| compound | space group | case | functional | remark | result | measured |
|---|---|---|---|---|---|---|
| indium gallium antimonide (In$_2$GaSb$_3$) | P3m1, trigonal | - | LDA | doubtful | electronic density of states near the Fermi level (within about 0.2 eV) 0.028 states/eV per atom | - |
| CoCu2Al | R3m | - | PBEsol | - | electronic density of states near the Fermi level (within about 0.2 eV) 0.692 states/eV per atom; average Fermi velocity 3.162 10⁵ m/s; spin polarisation in the vicinity of the Fermi level -44.36 %; largest single-site spin moment (m$_{max}$) 0.965 μ_B; direction-averaged Drude plasma frequency 5.105 eV; basal-plane Drude plasma energy ħω_p 5.099 eV | - |
| NiB | P63/mmc | +3% biaxial strain in the (0001) plane | PBE | - | electronic density of states near the Fermi level (within about 0.2 eV) 0.579 states/eV per atom; average Fermi velocity 3.575 10⁵ m/s; strain energy 12.17 meV/atom; average in-plane stress (σ$_{xx}$ + σ$_{yy}$)/2 (tensile > 0) 7.690 GPa | - |
| B$_2$C$_2$Cd$_3$Ge$_3$ | P-6m2, hexagonal | P = 3 GPa | r2SCAN | - | electronic density of states near the Fermi level (within about 0.2 eV) 0.310 states/eV per atom | - |
| alpha-BW | I4$_1$/amd, tetragonal | (001)-plane biaxial strain: -2% | LDA | - | mean atomic volume 9.9 Å³ per atom | unstrained BW (I41/amd): volume 10.27 Å³/atom (diffraction) |
| CoNiCu | Cm | -3% uniaxial strain along [010] | PBEsol | - | total magnetic moment per atom 0.71 μB per atom | - |
| GeIrNiSi | Pm, monoclinic | (001)-plane biaxial strain: -2.25% | PBEsol | - | unit cell dimension a 5.265 Å; lattice parameter b 3.347 Å; unit-cell parameter c 6.089 Å; ρ$_{calc}$ 10.88 g cm⁻³; average nearest-neighbour interatomic distance 2.340 Å; shortest center-to-vertex distance in the Ge coordination polyhedron 2.356 Å | - |
| Ge7C | Amm2 | - | GFN1-xTB (tight binding) | - | electronic density of states near the Fermi level (within about 0.2 eV) 0.147 states/eV per atom | - |